Calculated properties

Within DFT-PBEsol, Zn2ScPN4 (I-4) is found to have an electron effective mass m* of 0.45 m0.
Within PET-OMat-S (machine-learned potential), Li3Y3AgCuZn (P-6) is found to have a ΔEf of -0.16 eV atom⁻¹.
Within DFT-PBEsol, ZnCaOS (Cmc21) is found to have a computed bandgap of 2.74 eV. Experimentally, ZnCaOS (P63mc) has a band gap of 4.27 eV (powder, diffuse reflectance).
TaAl (P4/mmm) (on the lattice of TaRu) was studied in LAK, where its N(E) within ~0.2 eV of EF equals 0.613 states/eV per atom and its mean Fermi velocity ⟨vF⟩ equals 5.712 10⁵ m/s.
ZnO (F-43m) (+2.25% shear strain between [110] and [001]) was studied in PBEsol+U, where its computed minimum direct band gap equals 0.935 eV. Experimentally, unstrained ZnO (zinc blende, F-43m) has a band gap of 3.27 eV.
Within DFT-r2SCAN, Y3SiN (Cmcm) (-0.5% biaxial strain in the (001) plane) is found to have a N(E) within ~0.2 eV of EF of 0.816 states/eV per atom, a strain energy of 0.594 meV per atom and a mean in-plane stress (negative in compression) of -0.856 GPa.
Within AM05, SrAuSn2 (Cmcm) is found to have a N(E) within ~0.2 eV of EF of 0.354 states/eV per atom.
Within DFT-PBEsol, MnMg3O4 (Cmmm) is found to have an elastic Debye temperature θD of 762.8 K.